Computed values

When monoclinic Al$_2$LiNaO$_4$ (C2/m) (+1.2% shear strain between [001] and [010]) is calculated with PBEsol (remark: without LO-TO splitting), the maximum zone-center phonon frequency (no LO-TO splitting) is 688 1/cm. When Sb2AlAs3 (P3m1) is calculated with PBEsol (remark: without LO-TO splitting), the maximum zone-center phonon frequency (no LO-TO splitting) is 383 1/cm. When CsCl-type LiPd is calculated with PBEsol (remark: without LO-TO splitting), the maximum zone-center phonon frequency (no LO-TO splitting) is 396 1/cm. When W2S3Se (P3m1) (+2.4% biaxial strain in the (0001) plane, other dimensions held) is calculated with PBE+D3(BJ) (remark: without LO-TO splitting), the maximum zone-center phonon frequency (no LO-TO splitting) is 417 1/cm. When a freestanding sheet of Te$_2$Ti is calculated with MACE-MPA-0 (machine-learned potential) (remark: without LO-TO splitting), the maximum zone-center phonon frequency (no LO-TO splitting) is 257 1/cm. When vacancy-ordered double perovskite I$_6$PtRb$_2$ (+3% biaxial strain in the (001) plane, other dimensions held) is calculated with r2SCAN (remark: without LO-TO splitting), the maximum zone-center phonon frequency (no LO-TO splitting) is 175 1/cm. When trigonal Mo$_4$S$_3$Se$_4$Te (P3m1) is calculated with GFN1-xTB (tight binding) (remark: doubtful: it relaxed to a cell whose proportions differ from the given one's by over 8%; without LO-TO splitting), the maximum zone-center phonon frequency (no LO-TO splitting) is 369 1/cm. We ran MACE-MPA-0 (machine-learned potential) on hexagonal N$_2$NbTa (P-6m2) (remark: without LO-TO splitting) and found that its maximum zone-center phonon frequency (no LO-TO splitting) is 566 1/cm. When NaAu3S2 (Fd-3m) is calculated with LDA (remark: without LO-TO splitting), the maximum zone-center phonon frequency (no LO-TO splitting) is 332 1/cm. We ran PET-OMat-S (machine-learned potential) on orthorhombic CoMnNi$_4$Pt$_2$ (Pmm2) (remark: without LO-TO splitting) and found that its maximum zone-center phonon frequency (no LO-TO splitting) is 254 1/cm. When rhombohedral B$_3$C$_3$Ce (R3m) is calculated with PET-OMat-S (machine-learned potential) (remark: without LO-TO splitting), the maximum zone-center phonon frequency (no LO-TO splitting) is 1259 1/cm. When Ga4P3As (Amm2) is calculated with GFN1-xTB (tight binding) (remark: without LO-TO splitting), the maximum zone-center phonon frequency (no LO-TO splitting) is 311 1/cm. We ran PBE+SOC on Ca2SSe (P-6m2) (remark: without LO-TO splitting) and found that its maximum zone-center phonon frequency (no LO-TO splitting) is 220 1/cm. When a freestanding sheet of TaTe$_2$ is calculated with PBEsol (remark: without LO-TO splitting), the maximum zone-center phonon frequency (no LO-TO splitting) is 212 1/cm. We ran GFN1-xTB (tight binding) on trigonal C$_4$MoSi$_3$ (P3m1) (remark: without LO-TO splitting) and found that its maximum zone-center phonon frequency (no LO-TO splitting) is 750 1/cm. When a freestanding sheet of Te$_2$W is calculated with r2SCAN (remark: without LO-TO splitting), the maximum zone-center phonon frequency (no LO-TO splitting) is 246 1/cm. When rhombohedral F$_2$HLi (R-3m) (+2% biaxial strain in the (0001) plane) is calculated with PBE (remark: doubtful; without LO-TO splitting), the maximum zone-center phonon frequency (no LO-TO splitting) is 1610 1/cm. When a sheet of CuTe2Br (on the lattice of CuTe2Cl) is calculated with PBEsol (remark: without LO-TO splitting), the maximum zone-center phonon frequency (no LO-TO splitting) is 190 1/cm. In experiments on unstrained AlSb (F-43m), the highest zone-centre phonon is 319 cm⁻¹ (infrared reststrahlen reflectivity). We ran r2SCAN on AlSb (F-43m) (+2% biaxial strain in the (001) plane) (remark: without LO-TO splitting) and found that its maximum zone-center phonon frequency (no LO-TO splitting) is 308 1/cm. We ran PBE on tetragonal perovskite HfO$_3$Sr (+1.5% uniaxial strain along [100]) (remark: without LO-TO splitting) and found that its maximum zone-center phonon frequency (no LO-TO splitting) is 799 1/cm. We ran PBEsol on orthorhombic AlGa$_2$N$_3$ (Immm) (-2% uniaxial strain along [100]) (remark: without LO-TO splitting) and found that its maximum zone-center phonon frequency (no LO-TO splitting) is 625 1/cm. We ran PET-OMat-S (machine-learned potential) on trigonal Mg$_3$Sb$_2$ (P-3m1) (+0.5% biaxial strain in the (11-20) plane) (remark: without LO-TO splitting) and found that its maximum zone-center phonon frequency (no LO-TO splitting) is 236 1/cm. When orthorhombic GaKOSe (Pmm2) is calculated with MACE-MPA-0 (machine-learned potential) (remark: without LO-TO splitting), the maximum zone-center phonon frequency (no LO-TO splitting) is 438 1/cm. Experimentally, unstrained MgO (rocksalt, Fm-3m) has a highest zone-centre phonon of 396 cm⁻¹ (single crystal, 300 K, infrared spectroscopic ellipsometry). We ran PBE on wurtzite MgO (P6$_3$mc) (+3% biaxial strain in the (11-20) plane) (remark: without LO-TO splitting) and found that its maximum zone-center phonon frequency (no LO-TO splitting) is 504 1/cm. When CoF2 (P42/mnm) is calculated with PBEsol (remark: doubtful; without LO-TO splitting), the maximum zone-center phonon frequency (no LO-TO splitting) is 489 1/cm. We ran PBEsol on ZrN (P63/mmc) (-0.5% uniaxial strain along [0001]) (remark: without LO-TO splitting) and found that its maximum zone-center phonon frequency (no LO-TO splitting) is 651 1/cm. We ran PET-OMAD-S (machine-learned potential) on a sheet of GaI3 (on the lattice of InI3) (remark: without LO-TO splitting) and found that its maximum zone-center phonon frequency (no LO-TO splitting) is 195 1/cm. We ran PBE+D3(BJ) on MgSn3O4 (Cm) (+1.2% uniaxial strain along [001]) (remark: without LO-TO splitting) and found that its maximum zone-center phonon frequency (no LO-TO splitting) is 557 1/cm. We ran MACE-MPA-0 (machine-learned potential) on hexagonal InO$_3$Sc (P6$_3$/mmc) (remark: without LO-TO splitting) and found that its maximum zone-center phonon frequency (no LO-TO splitting) is 567 1/cm. We ran PET-OMat-S (machine-learned potential) on trigonal BaGaGeH (P3m1) (+4.5% biaxial strain in the (11-20) plane, other dimensions held) (remark: without LO-TO splitting) and found that its maximum zone-center phonon frequency (no LO-TO splitting) is 1063 1/cm. Measurements on Sb2Te3 (R-3m) find a highest zone-centre phonon of 165 cm⁻¹ (rhombohedral, Raman spectroscopy). When rhombohedral Sb$_2$Te$_3$ (R-3m) is calculated with PET-MAD-S 1.6+D3(BJ) (machine-learned potential) (remark: without LO-TO splitting), the maximum zone-center phonon frequency (no LO-TO splitting) is 180 1/cm. We ran PET-OMat-S (machine-learned potential) on hexagonal AgAu$_2$Sb (P-6m2) (remark: without LO-TO splitting) and found that its maximum zone-center phonon frequency (no LO-TO splitting) is 151 1/cm.